We ran HSEsol on MoTiN<sub>2</sub> in P3m1 and found that its magnetic moment is 0.07 μB per atom.

We ran PET-MAD-S 1.6 (machine-learned potential) on Ni<sub>7</sub>PdGe<sub>4</sub>Si<sub>4</sub> in Pm (+1.6% uniaxial strain along [001], other dimensions held) and found that its E<sub>strained</sub> − E<sub>unstrained</sub> is 2.032 meV/atom and its tension-positive uniaxial stress is 3.018 GPa.

When ordered Hf<sub>0.5</sub>Zr<sub>0.25</sub>Ti<sub>0.25</sub>O<sub>2</sub> in P-42m is calculated with RPBE (remark: doubtful: it includes the strain energy of another functional's geometry), the formation energy from the elements is -3.11 eV atom⁻¹.

When Nb<sub>4</sub>CN<sub>3</sub> in Cmmm (+3.38% shear strain between [001] and [010]) is calculated with r2SCAN+rVV10, the N(E) within ~0.2 eV of E<sub>F</sub> is 0.380 states/eV per atom.

When In4AlP5 in Imm2 (-0.8% biaxial strain in the (100) plane) is calculated with PBE, the electron effective mass is 0.08 m0.

As measured, unstrained TiBaO3 (P4mm) has a density of 6.02 g/cm³ (300 K). As measured, unstrained TiBaO3 (R3m) has a = 5.656, c = 6.953 Å (diffraction). We ran PBEsol on rhombohedral TiBaO<sub>3</sub> (-0.8% uniaxial strain along [0001]) and found that its cell length a is 5.663 Å, its length of lattice vector c is 6.900 Å, its ρ<sub>calc</sub> is 6.061 g/cm3, its mean nearest-neighbour (NN) spacing is 2.063 Å, its min. O–1NN distance is 1.888 Å and its maximum first-shell bond length around oxygen is 1.888 Å.

When CuCo<sub>8</sub>NbTi<sub>2</sub> in Pmm2 (+2% biaxial strain in the (001) plane) is calculated with LDA, the N(E) within ~0.4 eV of E<sub>F</sub> is 1.407 states/eV per atom.

When a sheet of TiSeTe is calculated with PBE (remark: doubtful), the WF is 4.85 eV.

Experimentally, BN (hexagonal (h-BN), P63/mmc) has a smallest direct gap of 6.45 eV (film, doped, 300 K, photocurrent excitation spectroscopy). When h-BN is calculated with HSE06, the calculated smallest direct gap is 4.853 eV.

We ran HSE06 on Li2FCl in P4/mmm and found that its calculated E<sub>gap</sub> is 8.07 eV.

We ran PBEsol on InSe in Pnnm (on the lattice of InS) and found that its lowest optical phonon frequency at Γ (imaginary shown as negative) is 30.43 1/cm.

Experimentally, Sc3LaB4O12 (Cc) has a volume of 11.10 Å³/atom (diffraction). When trigonal Sc<sub>3</sub>LaB<sub>4</sub>O<sub>12</sub> is calculated with MACE-MPA-0+D3(BJ) (machine-learned potential), the average volume per atom is 11.2 A^3/atom.